Crystal; Space group; Case; Functional; Remark; Result; experiment
orthorhombic ordered Na0.25Rb0.75H; Pmmm, No. 47; ordered, space group Pmm2; PET-MAD-S 1.6 (machine-learned potential); -; energy relative to the Pmmm order 0.000 meV/atom; -
monoclinic ordered Hf0.25Ti0.75O2; C2/m, No. 12; uniaxial strain ε = +1.5% along [001]; DFT-PBE; -; volume 11 Å³/atom; -
trigonal Se; P3121; +1% uniaxial strain along [11-20]; PBE+D3+SOC; doubtful: it relaxed to a cell whose proportions differ from the given one's by over 8%; "hole mass (harmonic mean over directions) 0.170 m_e; energy relative to the unstrained cell 0.224 meV/atom; uniaxial stress, positive in tension 0.253 GPa"; unstrained Se (trigonal, P3121): hole mass = 1.4 m_e (density-of-states)
t-ZrO2; -; 6 GPa; DFT-PBE; without LO-TO splitting; top optical phonon 646 cm-1; ZrO2 (tetragonal, P42/nmc) at ambient pressure: highest zone-centre phonon = 648 cm⁻¹ (powder, Raman spectroscopy)